Simulation summary

ZrV4W in F-43m; HSE06; density of states within about 0.2 eV of the Fermi energy: 1.072 states/eV per atom
Al6Cu2RhPt3 in I4mm, tetragonal, +1% biaxial strain in the (001) plane; N12; density of states within about 0.4 eV of the Fermi energy: 0.351 states/eV per atom; strain energy per atom: 0.880 meV/atom; average in-plane normal stress (+ tensile, − compressive): 1.639 GPa
K2NaSb in F-43m; PBEsol (remark: doubtful); static dielectric constant ε_0: 16.8
black orthorhombic cesium lead iodide, -1.6% uniaxial strain along [100]; PBEsol; strain energy per atom: 0.336 meV/atom; uniaxial stress (+ tensile, − compressive): -0.161 GPa
InAl4N5 in I-4; PBEsol; formation energy from the elements: -1.14 eV per atom
MgMoO4 in C2/c; MACE-MPA-0 (machine-learned potential); atomic volume: 11.7 Å³ per atom [experiment: MgMoO4 (C2/m): volume 13.23 Å³/atom (293 K, diffraction)]
SnCd3SeTe3 in R3m; r2SCAN; frequency of the lowest Γ-point optical mode (negative values denote imaginary frequencies): 27.03 cm⁻¹
ordered MgSe0.75Te0.25 in Cm, monoclinic, +0.5% uniaxial strain along [010]; LDA; atomic volume: 27.6 Å³ per atom
Mn2FeGe in F-43m; r2SCAN; unit-cell edge length a: 5.866 Å; crystallographic density D_x: 7.843 g/cm^3; average distance from each atom to its closest neighbor: 2.540 Å
Ag2TiSb in P4/mmm, tetragonal; BLYP; density of states within about 0.2 eV of the Fermi energy: 0.795 states/eV per atom; Fermi-surface average of v_F: 3.042 10⁵ m/s
zinc-blende mercury telluride, at 2 GPa; PET-OMat-S (machine-learned potential); orientation-averaged phonon thermal conductivity at 300 K: 1.196 W/(m·K); average κ_L at 300 K (isotopically pure): 1.200 W/(m·K) [experiment: HgTe (F-43m): thermal conductivity 2 W/(m K) (298 K, undoped)]
In2Zn2Lu3Y in I4mm, tetragonal; r2SCAN; crystallographic density D_x: 8.771 g/cm^3; average distance from each atom to its closest neighbor: 3.045 Å; unit-cell edge length a: 5.039 Å; lattice constant c: 14.53 Å; average distance from Y to its 14 nearest neighbors: 3.331 Å; average distance from Lu to its 14 nearest neighbors: 3.307 Å
AlRuW2 in Cmmm, orthorhombic; LDA (VWN) (remark: doubtful); Fermi-surface average of v_F: 3.735 10⁵ m/s
BiAs3S6 in P21/m; PET-MAD-S 1.6+D3(BJ) (machine-learned potential); Hill shear modulus: 11.99 GPa; VRH Young's modulus: 30.82 GPa; Hill-averaged Poisson ratio: 0.285
ordered Hf2.5Zr0.5C in C2/m, monoclinic; HSE06; formation energy from the elements: -0.48 eV per atom
Ta2PtPd in Cmmm, +1.5% biaxial strain in the (001) plane; HSEsol (remark: without LO-TO splitting); highest optical phonon frequency at Γ: 198 cm⁻¹
CdLiNaO2 in C2/m, monoclinic, +0.75% biaxial strain in the (001) plane; HSE06; d_max from Cd to its first coordination shell: 2.156 Å; out-of-plane strain normal to (001): -0.602 %
TaTiSi4 in F222, orthorhombic; BEEF-vdW; formation energy from the elements: -0.49 eV per atom
Fe2Co3Pt in P4mm; SevenNet-0 (machine-learned potential) (remark: doubtful: it relaxed to a cell whose proportions differ from the given one's by over 8%; without LO-TO splitting); highest optical phonon frequency at Γ: 325 cm⁻¹
Pt5PdCo2 in I4/mmm, tetragonal; HISS; net magnetization: 0.91 μB per atom
In2S (indium(I) sulfide) in P-3m1, trigonal; MACE-MPA-0 (machine-learned potential); formation energy from the elements: -0.30 eV per atom
Sc3InN4 in Cmmm; PET-OMAD-S (machine-learned potential); atomic volume: 11.5 Å³ per atom
Ba2Te2Se3S in Fmm2, orthorhombic; r2SCAN; formation energy from the elements: -1.21 eV per atom
NbLaBa2O6 in C2/m, monoclinic, -1% uniaxial strain along [010]; DD-RSH-CAM+SOC; calculated bandgap energy: 5.78 eV